La3Ge in Pm-3m, on the lattice of La3Sn by HSE06 → near-Fermi-level density of states (DOS, window half-width ≈ 0.2 eV) 1.092 states/eV per atom
AlS in R-3m by TM → theoretical electronic band gap 1.4 eV
SiGe in No. 156 by LDA (remark: without LO-TO splitting) → ω_max(Γ) 411 cm^-1 [observed: Si0.5Ge0.5 (diamond-type random alloy, Fd-3m): highest zone-centre phonon = 490 cm⁻¹ (film, 300 K, Raman scattering)]
GaIn₃Cu₄O₈ in No. 164 by HSE06 → theoretical lowest direct band-gap energy E_dir 2.752 eV
Ti₂Se in No. 194 by r²SCAN → near-Fermi-level density of states (DOS, window half-width ≈ 0.2 eV) 0.660 states/eV per atom
Zn₃HgBeS₅ in No. 160 by r²SCAN → theoretical electronic band gap 1.4 eV
RhMn in No. 51 by r²SCAN (remark: doubtful: it relaxed to a cell whose proportions differ from the given one's by over 8%) → V/N 14 Å³ per atom [observed: RhMn (Pm-3m): volume = 14.20 Å³/atom (diffraction)]
SnGe₅ in No. 156 by LDA → V/N 24 Å³ per atom